DFT results

According to DFT-HSE06, Cs3BiAs6Se12 (P-3) has an average volume per atom of 34.9 Å³ per atom.

When CaAuBi (F-43m) at ambient pressure is measured, the volume is 26.80 Å³/atom (diffraction). According to r²SCAN+D3(BJ)-ATM, CaAuBi (P63/mmc) (at 8 GPa) has an average volume per atom of 23.4 Å³ per atom.

At the DFT-r2SCAN level, rhombohedral Hf3TiO8 (R-3m) shows an average volume per atom of 10.3 Å³ per atom.

According to DFT-r2SCAN, PtNi2Pb4 (R-3m) has an average volume per atom of 21.6 Å³ per atom.

At the PET-MAD-S 1.6 (machine-learned potential) level, monoclinic Ir4CuAuZn6 (P2/m) shows an average volume per atom of 13.6 Å³ per atom.

According to DFT-PBEsol, tetragonal Hf5Os4Co (P4/mmm) (ε_biax = +3% in the (001) plane) has an average volume per atom of 17.1 Å³ per atom.

At the rev-vdW-DF2 level, In3Se2S (P3m1) (at 3 GPa) shows an average volume per atom of 26.4 Å³ per atom.

At the optPBE-vdW level, trigonal V2Cu (P-3m1) shows an average volume per atom of 13.1 Å³ per atom.

At the rev-vdW-DF2 level, tetragonal CH4N2Se (P4/nmm) (at 2 GPa) shows an average volume per atom of 11.0 Å³ per atom.

According to PET-OMat-S (machine-learned potential), hexagonal ZrCu2Sn (P6_3/mmc) has an average volume per atom of 17.1 Å³ per atom.

Measurements on C18H12 (C2/c) at ambient pressure find a volume of 9.49 Å³/atom (125 K, diffraction). According to HSE06+D3, C18H12 (C2/c) (at 2 GPa) has an average volume per atom of 8.4 Å³ per atom.

At the PET-OMat-S (machine-learned potential) level, trigonal NaLiHfF6 (P312) shows an average volume per atom of 12.9 Å³ per atom.